Calculated properties

Within DFT (LDA), cubic La3 Sn1 [#221] is found to have a mean density of states in a window of roughly ±0.2 eV centred on E_F of 1.202 states/eV per atom, a mean carrier speed at the Fermi energy of 3.640 10⁵ m/s, a VRH shear modulus G of 26.22 GPa, a Young's modulus (Voigt–Reuss–Hill average) of 67.12 GPa, a stiffness matrix element C11 of 74.62 GPa and a stiffness matrix element C12 of 38.88 GPa.
orthorhombic Nb1 O5 Ta1 [#25] ([001] axis strained uniaxially by +1%) was studied in DFT-PBE, where its a-axis lattice constant equals 3.854 Å, its b lattice parameter equals 7.414 Å, its unit cell dimension c equals 6.284 Å, its mass density equals 6.546 g/cm³, its average nearest-neighbor distance equals 1.941 Å and its shortest O–neighbor distance in the first coordination shell equals 1.907 Å.
trigonal Al6 As5 P1 [#156] was studied in PET-OMat-S (machine-learned potential), where its atomic volume equals 23.1 A^3/atom.
In the lab, unstrained BaZrO3 (Pm-3m) shows a volume of 14.73 Å³/atom (diffraction). cubic BaZrO3 [Pm-3m] (-0.75% biaxial strain in the (001) plane) was studied in CHGNet 0.3.0 (machine-learned potential), where its atomic volume equals 15.2 A^3/atom.
orthorhombic N2 Nb1 Ti1 [#25] was studied in rSCAN, where its mean density of states in a window of roughly ±0.2 eV centred on E_F equals 0.592 states/eV per atom and its mean carrier speed at the Fermi energy equals 2.858 10⁵ m/s.
Within DFT-PBEsol, orthorhombic Nb1 O5 W1 [#38] is found to have an a-axis lattice constant of 3.825 Å, a b lattice parameter of 3.808 Å, a unit cell dimension c of 12.94 Å, a mass density of 6.287 g/cm³, an average nearest-neighbor distance of 1.914 Å and a shortest Nb–neighbor distance in the first coordination shell of 1.902 Å.
Within DFT-PBE, tetragonal K2 Nb1 O6 Ta1 [#99] (biaxial ε_∥ = -2%, (001) plane) is found to have a strain energy of 10.86 meV atom⁻¹ and an average in-plane normal stress (+ tensile, − compressive) of -5.840 GPa.
Pb3As2O8 [C2] was studied in DFT-PBEsol, where its conduction-band effective mass equals 1.22 m_e.